| formula | space group | system | method | remark | result | lab value |
|---|---|---|---|---|---|---|
| rhombohedral nickel sulfide (Ni₃S₂) | No. 155 | - | r2SCANh | - | volume 13 Å³ per atom | volume 13.60 Å³/atom (diffraction) |
| NaCl-type BaO | - | - | revPBE | - | energy of formation -2.4 eV per atom | formation enthalpy -553.5 kJ/mol |
| orthorhombic AgIO₃ | No. 29 | - | revPBE+D3 | - | computed least direct gap 2.35 eV | band gap 3.4 eV (approximate value) |
| monoclinic bismuth molybdenum oxide (Bi₂Mo₃O₁₂) | No. 14 | - | DFT-HSE06 | - | volume 15 Å³ per atom | volume 14.13 Å³/atom (296 K, diffraction) |
| orthorhombic indium telluride (In₂Te₃) | No. 44 | - | SCAN | - | volume 37 Å³ per atom | In2Te3 (F-43m): volume 35.18 Å³/atom (diffraction) |
| tongbaite (Cr₃C₂) | - | - | rev-vdW-DF2 | - | lattice constant a 5.457 Å; lattice constant b 2.781 Å; lattice constant c 11.410 Å | a = 5.54, b = 2.833, c = 11.494 Å (diffraction, on the paper's own axes) |
| MgO | Fm-3m | on the r2SCAN structure | G₀W₀@r2SCAN | - | computed least direct gap 8.13 eV | band gap 7.5 eV (cubic) |
| hexagonal lead tantalum selenide (PbTaSe₂) | No. 187 | - | optB88-vdW | - | net moment 0.0 μB per atom | - |
| tetragonal SrMoO₄ | - | - | PBE+U | - | highest phonon at Γ with LO-TO splitting 886 cm⁻¹ | - |
| rocksalt LiF | - | - | r2SCAN0 | - | computed least direct gap 13.32 eV | band gap 13.6 eV (NaCl structure) |
| huntite-type YAl₃(BO₃)₄ | - | - | revTPSS | - | lattice constant a 9.322 Å; lattice constant c 7.234 Å | a = 9.295 Å |
| cubic spinel CdCr₂O₄ | - | - | DFT-PBE | without LO-TO splitting | top optical phonon 643 cm⁻¹ | highest zone-centre phonon 647 cm⁻¹ (cubic spinel, single crystal, 290 K, Raman scattering) |
| B4 ZnO | - | - | HSEsol | - | Debye temperature 419 K | Debye temperature 416 K (wurtzite, extrapolated to 0 K) |
| NaVSi2O6 | C2/c | - | r2SCAN+D4 | - | energy of formation -2.9 eV per atom | - |
| 3C-SiC | No. 216 | - | RPBE | - | isotropic shear modulus 183 GPa; isotropic Young's modulus 423 GPa; isotropic Poisson's ratio 0.157; elastic constant C11 374 GPa; elastic constant C12 121 GPa; elastic constant C13 121 GPa | shear modulus 192 GPa (zinc blende (3C, beta), quoted earlier experiment), Young's modulus 450 GPa (polycrystal, CVD, average of commercial grades), Poisson's ratio 0.16 (β, cubic, polycrystal, chemical vapor deposited), C11 395 GPa (3C, single crystal), C12 142 GPa (cubic) |
| Na2Ti2As2O | I4/mmm | - | DFT-r2SCAN | - | lattice constant a 4.065 Å; lattice constant c 15.218 Å | a = 4.07, c = 15.288 Å (anti-K2NiF4 type) |